Simulation summary

formula; symmetry; case; method; remark; top optical phonon [cm⁻¹]; observed
SnCO4; I-4, #82; ε_biax = -1.2% in the (001) plane; PBE; without LO-TO splitting; 949; -
KLiVF6; F-43m, #216; -; PET-OMat-S (machine-learned potential); without LO-TO splitting; 571; -
Al2AsSb; R3m, #160; -; SevenNet-l3i5 (machine-learned potential); without LO-TO splitting; 348; -
Cd4SSe2Te; Pm, #6; -; PET-MAD-S 1.6 (machine-learned potential); without LO-TO splitting; 250; -
RuAl2; I4/mmm, #139; -; MACE-MPA-0 (machine-learned potential); without LO-TO splitting; 419; -
SrCaTiSnO6; Pmmm, #47; -; rigid-ion Morse (force field); without LO-TO splitting; 824; -
Li6MgO4; P63mc, #186; -; rigid-ion Morse (force field); without LO-TO splitting; 774; -
zirconium titanate; I-4m2, #119; ε_biax = +3% in the (001) plane; PBE; without LO-TO splitting; 572; unstrained ZrTiO4 (alloy, Pbcn): highest zone-centre phonon 799 cm⁻¹ (Raman spectroscopy)
LuTaO4; R-3m; -; PET-OMat-S+D3(BJ) (machine-learned potential); without LO-TO splitting; 711; -
Be12Ni; I4/mmm; -; r2SCAN; without LO-TO splitting; 896; -
In2GaAlS6; P-6m2, #187; -; MACE-MPA-0 (machine-learned potential); without LO-TO splitting; 404; -
2H-SiC; P63mc; -1.5% uniaxial strain along [11-20], other dimensions held; EDIP (force field); without LO-TO splitting; 1104; unstrained SiC (3-layer polytype, F-43m): highest zone-centre phonon 795 cm⁻¹ (Raman)